Task: estimate the an optimally tuned hybrid with spin-orbit coupling result for orthorhombic PdS₂ (structure from r2SCAN relaxation).
Answer: computed smallest direct band-gap energy Eg,dir 1.93 eV

Task: estimate the r2SCAN+D3 result for KNbO3 [Pm-3m].
Answer: computed smallest direct band-gap energy Eg,dir 2.64 eV

Task: estimate the CAM-B3LYP result for PbBiO2Cl [Cmcm] (on the r2SCAN structure).
Answer: computed band gap 5.85 eV
As measured, PbBiO2Cl (Cmcm) has an optical gap of 2.45 eV (at an unstated temperature, by diffuse reflectance, on a powder).

Task: estimate the r2SCAN result for BiO₁₂P₃Pb₃ [Cc].
Answer: formation energy -2.08 eV atom⁻¹